Simulation summary

crystal, symmetry, case, method, remark, result, observed
Pb2Hf2N3F3, Pmmm, -, PBE, without LO-TO splitting, highest zone-center phonon frequency 801 cm-1, -
BeCl2, P-3m1, -, WC, -, calculated smallest direct gap 6.176 eV, -
SnHfSiO6, P2, cell parameters taken from SnGeSiO6, PBE, -, mean electron effective mass 0.67 m_e, -
NiO, Fm-3m, "+1.5% biaxial strain in the (001) plane, other dimensions held", rev-vdW-DF2, not the ground state, net magnetic moment 0.73 μB/atom, -
Mn3HgOF6, P63mc, -, PBE+U, -, largest spin moment on one atom 4.670 μB, -
Mg6S4SeTe, P3m1, -, r2SCAN, -, volume 24.9 Å³/atom, -
MgZn2O3, Cm, "Cm ordering, 50% unlike pairs", HSE06@PBE, -, calculated band gap 3.51 eV, "MgZn2O3 (alloy, P63mc): band gap = 3.99 eV (film, optical transmission)"
fcc Ag, -, -, SCC-DFTB (tight binding), -, volume 19.3 Å³/atom, volume = 17.06 Å³/atom (diffraction)
rock-salt SnTe, Fm-3m, -, PBEsol, -, density 6.605 g/cm³; mean distance to the nearest neighbour 3.140 Å; lattice constant a 6.280 Å; mean distance from the Sn site to its 6 nearest neighbours 3.140 Å, "density = 6.45 g/cm³ (cubic), a = 6.318 Å"
Ta4GeC3, P-43m, +1.5% uniaxial deformation along [001], vdW-DF, -, "density of states within about 0.2 eV of the Fermi level 0.369 states/eV per atom; energy relative to the unstrained cell 1.734 meV/atom; uniaxial stress, positive in tension 2.157 GPa", -
AsAlO3, R3m, under an applied pressure of 6 GPa, PW91, -, mean electron effective mass 0.70 m_e, -
AlPS4, P-42c, +1% isotropic strain within the (001) plane, HSE06@PBE, -, calculated smallest direct gap 3.878 eV, -